{"formula": "Ga2Al3NAs4", "sg": "I-4m2", "xc": "PET-OMat-S (machine-learned potential)", "lowest optical phonon at the zone centre (negative if imaginary) [cm⁻¹]": 62.28}
{"formula": "β-germanium(IV) nitride", "xc": "PBEsol", "calculated smallest direct gap [eV]": 1.833}
{"formula": "ordered Sc0.125Ga0.5Al0.375N", "sg": "Pm", "case": "uniaxial [100] strain of -2%", "xc": "PBEsol", "volume [Å³/atom]": 11.3}
{"formula": "ordered Li3OCl0.5Br0.5", "sg": "P4/mmm", "case": "under biaxial strain of +1% in the (001) plane", "xc": "TPSS", "remark": "doubtful", "hole mass (harmonic mean over directions) [m_e]": 1.181}
{"formula": "Ag3NbS4", "sg": "P-43m", "xc": "r²SCAN", "volume [Å³/atom]": 27.6}
{"formula": "InGa2P3", "sg": "I-4m2", "case": "-3.6% uniaxial strain along [100], other dimensions held", "xc": "rVV10", "hole mass (harmonic mean over directions) [m_e]": 0.193}
{"formula": "FeCo2Pt", "sg": "Fm-3m", "xc": "PBE", "magnetic moment [μB/atom]": 1.68}
{"formula": "DyCo5Ni4Ge4", "sg": "I4/mcm", "xc": "PBE", "lattice constant a [Å]": 7.857, "lattice constant c [Å]": 11.79}
{"formula": "Cd2Zn2S3Se", "sg": "P3m1", "case": "+3% biaxial strain in the (0001) plane, other dimensions held", "xc": "PBEsol", "remark": "without LO-TO splitting", "highest zone-center phonon [cm-1]": 312}
{"formula": "Nb3VC3Si", "sg": "P3m1", "case": "-3% uniaxial strain along [1-100], other dimensions held", "xc": "r²SCAN", "mean distance to the nearest neighbour [Å]": 2.188, "shortest distance from C to its first shell of neighbours [Å]": 2.010, "longest distance from C to its first shell of neighbours [Å]": 2.234}
{"formula": "MgZn2S2Se", "sg": "P3m1", "xc": "SevenNet-0 (machine-learned potential)", "formation energy [eV/atom]": -0.97}
{"formula": "ordered Ge0.5Si0.5O2", "sg": "Imm2", "case": "pressure: 7.5 GPa", "xc": "PBEsol", "calculated smallest direct gap [eV]": 3.922}
{"formula": "VFeTiO5", "sg": "Cm", "xc": "PET-OMat-S (machine-learned potential)", "bulk modulus [GPa]": 164}
{"formula": "ordered Mg0.5Zn0.5S0.75Se0.25", "sg": "P3m1", "case": "cell parameters taken from Cd2Zn2S3Se", "xc": "PBEsol", "shear modulus (Hill average) [GPa]": 23.26, "Young's modulus (Hill average) [GPa]": 60.66, "elastic constant C11 [GPa]": 84.49, "elastic constant C12 [GPa]": 37.31, "elastic constant C13 [GPa]": 29.80}
{"formula": "Ba2SrHf3O9", "sg": "Cmmm", "xc": "PBEsol", "remark": "doubtful", "hole mass (harmonic mean over directions) [m_e]": 1.199}
{"formula": "ordered Ba0.5Sr0.5TiO3", "sg": "P4/mmm", "case": "uniaxial [110] strain of -1.6%", "experimental value": "Ba0.5Sr0.5TiO3 (alloy, Pm-3m): smallest direct gap 3.96 eV (film, optical transmittance)", "xc": "PBEsol", "calculated smallest direct gap [eV]": 1.948}
{"formula": "Eu3TiO5", "sg": "I4/mcm", "xc": "PBE+U", "volume [Å³/atom]": 15.4}
{"formula": "NiCu2", "sg": "I4/mmm", "case": "on the lattice of PtCu2", "xc": "PBEsol", "remark": "doubtful", "density of states within about 0.2 eV of the Fermi level [states/eV per atom]": 0.654}
{"formula": "Ge4SSe2Te", "sg": "Pm", "case": "Pm order with 67% unlike pairs", "xc": "rev-vdW-DF2", "energy relative to the Pm order with 22% unlike pairs [meV/atom]": 0.756}
{"formula": "La3Al3N2O6", "sg": "Cm", "case": "+2.4% uniaxial strain along [001]", "xc": "r²SCAN+D3(BJ)", "remark": "doubtful", "hole mass (harmonic mean over directions) [m_e]": 4.161}
{"formula": "Ge2InSbTe5", "sg": "P-3m1", "case": "P-3m1 ordering, 0% unlike pairs", "experimental value": "Ge2InSbTe5 (trigonal, P-3m1): density 6.4356 g/cm³ (X-ray density from lattice parameters)", "xc": "rev-vdW-DF2", "density [g/cm³]": 6.308, "mean distance to the nearest neighbour [Å]": 2.930, "lattice constant a [Å]": 4.234, "lattice constant c [Å]": 34.59}
{"formula": "SnPbS4", "sg": "P3m1", "xc": "r²SCAN+D3(BJ)", "volume [Å³/atom]": 23.7}
{"formula": "Sb2STe2", "sg": "R3m", "xc": "PBE+D3(BJ)", "lattice constant a [Å]": 4.144, "lattice constant c [Å]": 28.68, "density [g/cm³]": 6.198, "mean distance to the nearest neighbour [Å]": 2.899, "shortest distance from Sb to its first shell of neighbours [Å]": 2.731, "longest distance from Sb to its first shell of neighbours [Å]": 3.186}
{"formula": "stannite copper zinc tin sulfide", "case": "uniaxial [001] strain of -2%", "experimental value": "unstrained Cu2ZnSnS4 (I-4): volume 20.02 Å³/atom (293 K, diffraction)", "xc": "PBE", "volume [Å³/atom]": 20.4}
{"formula": "Li3Pb", "sg": "Fm-3m", "experimental value": "volume 18.69 Å³/atom (diffraction)", "xc": "MACE-MPA-0 (machine-learned potential)", "volume [Å³/atom]": 19.2}
{"formula": "face-centered cubic nickel", "case": "under biaxial strain of -0.75% in the (111) plane", "experimental value": "unstrained Ni (fcc, Fm-3m): ordered moment 0.6 μB (for Ni, 0 K, neutron diffraction)", "xc": "PBEsol", "density of states within about 0.2 eV of the Fermi level [states/eV per atom]": 1.640, "mean Fermi velocity [10⁵ m/s]": 2.862, "spin polarisation near the Fermi level [%]": -79.43, "largest spin moment on one atom [μB]": 0.595, "energy relative to the unstrained cell [meV/atom]": 1.795, "mean in-plane stress, positive in tension [GPa]": -3.637}
{"formula": "Ru2RhNi", "sg": "P3m1", "xc": "PBE", "resistivity times mean free path, ρλ (in the basal plane) [10⁻¹⁶ Ω m²]": 5.346, "resistivity times mean free path, ρλ (along c) [10⁻¹⁶ Ω m²]": 6.084}
{"formula": "TaMoSTe3", "sg": "P3m1", "case": "uniaxial [1-100] strain of -3.6%", "xc": "rev-vdW-DF2", "density of states within about 0.2 eV of the Fermi level [states/eV per atom]": 0.607, "energy relative to the unstrained cell [meV/atom]": 12.43, "uniaxial stress, positive in tension [GPa]": -4.481}
{"formula": "Pb3ZrTi2O9", "sg": "Pmm2", "case": "under biaxial strain of +2% in the (100) plane", "xc": "r²SCAN", "strain normal to the (100) plane [%]": -1.489}
{"formula": "ZrTi3Si4", "sg": "Pmm2", "xc": "PBE", "volume [Å³/atom]": 15.8}
{"formula": "zinc-blende indium(III) phosphide", "sg": "F-43m", "experimental value": "band gap 1.35 eV (cubic (-43m))", "xc": "GW (G₀W₀@PBE)", "calculated band gap [eV]": 1.03}
{"formula": "SiSn", "sg": "P-6m2", "xc": "r²SCAN", "calculated band gap [eV]": 0.31}